Calculated properties

Crystal  Space group  System  Method  Remark  Result  experiment
NaAgO  P4̄3m, no. 215  -  SevenNet-l3i5 (machine-learned potential)  -  mean atomic volume 15 Å³ per atom  NaAgO (I-4m2): volume 17.37 Å³/atom (diffraction)
TaVCSi  R3m  at 15 GPa  DFT-PBE  -  relative volume variation -6.631 %  -
Ba₂PbSnO₆  P4/mmm, no. 123  -1% uniaxial strain along [110]  r²SCAN+D3(BJ)  doubtful: the average over energy may be far from the value at the Fermi level itself, and can even change the other way  electronic density of states near the Fermi level (within about 0.2 eV) 0.180 states/eV per atom  -
WSe₂  -  2D sheet  DFT-PBEsol  -  ⟨dNN⟩ 2.524 Å; thickness between the outermost atoms 3.349 Å; cell length a 3.270 Å; ⟨dNN⟩ (W site, 6-fold coordination) 2.524 Å  -
Fe₂PtPdNi₂  P2/m, no. 10  +1.5% shear strain between [001] and [010]  MACE-MPA-0 (machine-learned potential)  -  ΔE vs. the undeformed cell 0.636 meV atom⁻¹; shear stress component 1.030 GPa  -
Al₄TeSe₂S  P3m1, no. 156  on the lattice of Ga4TeSe2S  MACE-MPA-0+D3(BJ) (machine-learned potential)  -  bulk elastic modulus 26 GPa  -
Ta3As5  Pmmm  -  PET-OMat-S (machine-learned potential)  -  mean atomic volume 17 Å³ per atom  -
Ba2SrTi3O9  Cmmm  -3.6% uniaxial strain along [010]  rigid-ion Morse (force field)  -  mean atomic volume 12 Å³ per atom  -
β-tin-type InSb  -  -  DFT-PBE  -  mean atomic volume 28 Å³ per atom  InSb (F-43m): volume 33.85 Å³/atom (diffraction)
cubic perovskite CsSnI₃  -  -0.8% biaxial strain in the (111) plane  DFT-PBE  -  average in-plane stress (tensile positive) -0.151 GPa  -
BaCaCr₂O₆  P4/mmm, no. 123  spins ferromagnetic  DFT-PBE  -  electronic density of states near the Fermi level (within about 0.2 eV) 0.668 states/eV per atom; DOS spin polarization near EF 97.21 %; maximum local spin moment 1.778 μB  -
Zn₄GeBr₄  P4̄3m, no. 215  -  DFT-PBEsol  without LO-TO splitting  highest phonon wavenumber at q = 0 (without LO–TO splitting) 209 cm-1  -